compound, symmetry, expt., theory, computed bandgap [eV]
SiSTe, P2/m, -, hybrid DFT (HSE06), 0.0
hcp Fe, P63/mmc, "Fe (Im-3m): band gap = 0 eV (a metal, no gap)", DFT-LDA, 0.0